First-principles data

* Li2MnSnSe4 (I-4), neutral Sn vacancy, 32-atom cell: DD-r2SCANH calculated width of the largest electronic gap close to E_F 0.893 eV, calculated energy separation between the highest filled and lowest empty states 0.745 eV, total magnetic moment per cell 0.000 μ_B, maximum spin magnetic moment on a single atom 4.319 μ_B [experiment: undoped Li2MnSnSe4 (orthorhombic): band gap = 2.03 eV]
* Mg2BiAsO6 (Cmcm): LDA calculated width of the largest electronic gap close to E_F 3.454 eV, calculated energy separation between the highest filled and lowest empty states 3.454 eV
* ScOF (Pnma): r2SCAN calculated width of the largest electronic gap close to E_F 5.501 eV, calculated energy separation between the highest filled and lowest empty states 5.501 eV
* CdZn2O3 (P21), neutral Zn vacancy (site 1 of 2), 24-atom cell: r2SCAN calculated width of the largest electronic gap close to E_F 0.715 eV, calculated energy separation between the highest filled and lowest empty states 0.000 eV
* Mg3CdSn2O8 (C2/m), indium on the tin site (InSn), 1 of 4 replaced: HISS calculated width of the largest electronic gap close to E_F 2.805 eV, calculated energy separation between the highest filled and lowest empty states 0.994 eV, total magnetic moment per cell 1 μ_B, maximum spin magnetic moment on a single atom 0.256 μ_B
* sinoite (Si2N2O), rhodium on the silicon site (RhSi), 1 of 12 replaced: HSE06 calculated width of the largest electronic gap close to E_F 2.665 eV, calculated energy separation between the highest filled and lowest empty states 2.238 eV, total magnetic moment per cell 1 μ_B, maximum spin magnetic moment on a single atom 0.575 μ_B
* Cu3NbSe3Te (R3m), S substituting for Te, 1 in 4: vdW-DF-C09 calculated width of the largest electronic gap close to E_F 1.112 eV, calculated energy separation between the highest filled and lowest empty states 1.112 eV
* anatase TiO2 (I41/amd), Pd substituting for Ti, 5.56% Pd: HSE06 calculated width of the largest electronic gap close to E_F 3.313 eV, calculated energy separation between the highest filled and lowest empty states 3.313 eV [experiment: undoped TiO2 (anatase, I41/amd): band gap = 3.3 eV (approximate value)]
* Cs2PdH2 (I4/mmm), neutral palladium vacancy defect (VPd), simulation box of 25 atoms: revPBE0 calculated width of the largest electronic gap close to E_F 2.981 eV, calculated energy separation between the highest filled and lowest empty states 2.981 eV
* InGa3TeSe3 (P3m1): DSH calculated width of the largest electronic gap close to E_F 1.580 eV, calculated energy separation between the highest filled and lowest empty states 1.580 eV
* Cd3Zn3S4Te2 (P3m1), neutral sulfur vacancy defect (VS) (site 2 of 4), simulation box of 36 atoms: HSE12s calculated width of the largest electronic gap close to E_F 1.298 eV, calculated energy separation between the highest filled and lowest empty states 1.298 eV
* Sr2AlBiO6 (P21/c), neutral O vacancy (site 2 of 3), 40-atom cell: HSE06 calculated width of the largest electronic gap close to E_F 2.152 eV, calculated energy separation between the highest filled and lowest empty states 2.152 eV
* Ba2BiNbO6 (I4/m), neutral Nb-on-Bi antisite, 40-atom cell: r2SCAN+SOC calculated width of the largest electronic gap close to E_F 1.426 eV, calculated energy separation between the highest filled and lowest empty states 0.000 eV [experiment: Ba2BiNbO6 (double perovskite, R-3): band gap = 2.8 eV (film, 300 K, UV-vis-NIR absorption)]
* post-perovskite NaZnF3: r2SCAN+rVV10 calculated width of the largest electronic gap close to E_F 4.915 eV, calculated energy separation between the highest filled and lowest empty states 4.915 eV
* CdCoC2O6 (R-3), neutral cobalt vacancy defect (VCo), simulation box of 40 atoms: PBEsol calculated width of the largest electronic gap close to E_F 0.641 eV, calculated energy separation between the highest filled and lowest empty states 0.000 eV
* Mg3CdO4 (Cmmm), nitrogen on the oxygen site (NO) (next to 1 Cd and 5 Mg), 1 of 16 replaced: HISS calculated width of the largest electronic gap close to E_F 2.849 eV, calculated energy separation between the highest filled and lowest empty states 2.849 eV, total magnetic moment per cell 1 μ_B, maximum spin magnetic moment on a single atom 0.666 μ_B